{"formula": "Co2MnO5(OH)", "sg": "#31", "case": "(110) surface plane", "xc": "r2SCAN", "surface energy [J/m²]": 1.3}
{"formula": "Sc2ZrRu", "sg": "#225", "xc": "r2SCAN", "density [g/cm³]": 6.06, "cohesive energy [eV/atom]": 5.03, "states at Fermi level [per eV per atom]": 1.384}
{"formula": "Co2InAlO6", "sg": "#14", "xc": "r2SCAN+U", "theoretical band gap [eV]": 2.5}
{"formula": "La4As3", "sg": "#220", "xc": "derived from r2SCAN and from the RPA on formation and cohesion (on r2SCAN's orbitals)", "excess of the RPA's formation energy over the functional's [eV per atom]": 0.14}
{"formula": "NdCoAsO", "sg": "P4/nmm", "xc": "r2SCAN", "remark": "4f moments left out; the magnetic order is undecided", "largest atomic moment [μB]": 0.64, "magnetisation [T]": 0.10, "size of the spin polarisation at Fermi level [%]": 35, "lead of parallel spins over the best other order [meV per magnetic atom]": 0.0, "measured": "ordered moment 1.39 μB (tetragonal ZrCuSiAs type, for Nd, 0.3 K, powder neutron diffraction)"}
{"formula": "GeMoO4", "sg": "#14", "xc": "r2SCAN", "formation energy [eV per atom]": -1.9}
{"formula": "(211) Fe4CoSiB2 surface", "sg": "#140", "xc": "r2SCAN", "surface energy [J/m²]": 2.4}
{"formula": "In2WO3", "sg": "#63", "case": "ISPIN = 1", "xc": "r2SCAN", "volume [Å³ per atom]": 20}